| Formula | Symmetry | Case | Method | Remark | Result | expt. |
|---|---|---|---|---|---|---|
| LuCo2Ge2 | I4/mmm, tetragonal | uniaxial [001] strain of -3% | MACE-MPA-0 (machine-learned potential) | without LO-TO splitting | top zone-centre optical mode 279 cm^-1 | - |
| TaV2C | Cmcm, orthorhombic | - | HSE06 | - | E_form -0.5 eV/atom | - |
| stannite CuZn2InS4 | I-42m | +2.4% uniaxial strain along [110] | r2SCAN | - | theoretical lowest direct bandgap 1.144 eV | - |
| InGa2Al3Sb6 | P3m1, trigonal | - | r2SCAN | - | minimum optical phonon frequency ω_min at the Γ point (imaginary modes negative) 28.42 cm^-1; κl,avg (300 K) 18.99 W m-1 K-1; κph(300 K) perpendicular to the c axis 22.51 W m-1 K-1; mean κ_lat of the monoisotopic crystal at T = 300 K 19.28 W m-1 K-1 | - |
| Bi2Sc2AlN5 | R3m | - | r2SCAN | - | E_form -0.6 eV/atom | - |
| W4GeSi7 | Pmm2, orthorhombic | - | LDA | - | cell volume per atom 13 A^3/atom | - |
| SrAs2Se3S | P1, triclinic | - | AM05 | doubtful: it includes the strain energy of another functional's geometry | mixing energy relative to SrAs2S4 and SrAs2Se4 in the P1 structure -9.069 meV atom⁻¹ | - |
| Mg3HfZr2Ni6 | Immm, orthorhombic | - | PET-OMat-S (machine-learned potential) | - | G_VRH 49.11 GPa; modulus of elasticity (Hill average) 129.8 GPa; largest normal-mode wavenumber at the simulation cell's Brillouin-zone center 295.6 cm^-1; mixing energy relative to MgZrNi2 and MgHfNi2 in the Fm-3m structure 0.212 meV atom⁻¹; VRH Poisson's ratio 0.321; vL (polycrystal) 5.086 km/s | - |
| Ba2MgS2I2 | I4/mmm, tetragonal | - | PBEsol | - | εs 12 | - |
| cadmium stannate | C2/m, monoclinic | - | PBEsol | - | minimum optical phonon frequency ω_min at the Γ point (imaginary modes negative) 72.86 cm^-1 | - |
| Pt2Si | Fm-3m | - | PBEsol | - | cell volume per atom 15 A^3/atom | Pt2Si (I4/mmm): volume = 15.49 Å³/atom (diffraction) |
| BeAg2I4 | I-42m, tetragonal | - | PBEsol | - | electron effective mass m* 0.23 m_e | - |